First-principles data

Task: estimate the DFT-LDA result for the (001) surface of face-centered cubic Li (d_slab = 10.8 Å).
Answer: D(E) averaged from about 0.2 eV below to about 0.2 eV above E_F 0.440 states/eV per atom

Q: What does PBE+D3(BJ) give for a 2D sheet of Bi3SbTe6 (#6) (layer count 1)?
A: The E_vac − E_VBM is 5.20 eV.

Q: What does DFT (PBE) give for the (11-20) surface of Pb2SSe (#166) (d_slab = 4.3 Å)?
A: The electron affinity (EA) is 3.16 eV.

Q: What does DFT (PBE) give for GaAlIn2S2Te2 (#5) (remark: doubtful: the cell and its end members may not have kept one structure)?
A: The E_mix (ref. InGaSTe and InAlSTe, both C2) is 75.25 meV/atom.

Task: estimate the DFT (PBEsol) result for the (010) surface of CrB4 (chromium boride) (#58) (d_slab = 8.2 Å).
Answer: calculated bandgap 0.00 eV

Q: What does DFT-LDA give for Rh replacing Fe (RhFe) in loellingite FeAs2 (1-in-8 replacement) (remark: doubtful: the moment doesn't fit the electron count, so bands are partly filled on this k-mesh)?
A: The total spin moment per cell is 0.834 μ_B and the maximum local spin moment is 0.234 μ_B.

Task: estimate the DFT (PBEsol) result for InAlS3 (indium aluminum sulfide) (#161).
Answer: ΔE_f -0.81 eV/atom

Task: estimate the MACE-MPA-0+D3(BJ) (machine-learned potential) result for LiCaHSiO4 (P21).
Answer: volume per atom 10.8 A^3/atom

Task: estimate the PBEsol+D3(BJ) result for a neutral vacant P site (VP) (next to 1 B) in Al6GaBP8 (#111) (32-atom host supercell) (remark: doubtful: the moment doesn't fit the electron count, so bands are partly filled on this k-mesh).
Answer: total spin moment per cell 0.743 μ_B and maximum local spin moment 0.049 μ_B

Task: estimate the DFT (PBE) result for B replacing C (BC) (site 4 of 4) in GeSi2C2Sn (#156) (1-in-12 replacement).
Answer: substitution energy -0.32 eV

Task: estimate the AM05 result for Zr6CN5 (#164).
Answer: D(E) averaged from about 0.4 eV below to about 0.4 eV above E_F 0.298 states/eV per atom

Q: What does DFT (PBE) give for the (100) surface of MgZn4O5 (magnesium zinc oxide) (#82) (d_slab = 3.6 Å)?
A: The electron affinity (EA) is 4.68 eV.
Experimentally, Zn0.8Mg0.2O (P63mc) has an electron affinity of 3.7 eV (film, UPS and UV-vis Tauc gap).

Q: What does PBE0@PBE give for the (110) surface of rock salt BaS (#225) (d_slab = 6.8 Å)?
A: The electron affinity (EA) is 1.61 eV.
Experimentally, BaS (cubic, Fm-3m) has an electron affinity of 0.84 eV (800 K).

Q: What does PET-OMAD-S (machine-learned potential) give for Hf3Ti3Mo2N4 (C2)?
A: The bulk modulus is 186 GPa.

Task: estimate the r2SCAN meta-GGA result for Cs2BrI (#123).
Answer: volume per atom 44.7 A^3/atom

Task: estimate the DFT (PBE) result for Hf5ZrGa2N2 (hafnium zirconium gallium nitride) (#8).
Answer: D(E) averaged from about 0.4 eV below to about 0.4 eV above E_F 0.500 states/eV per atom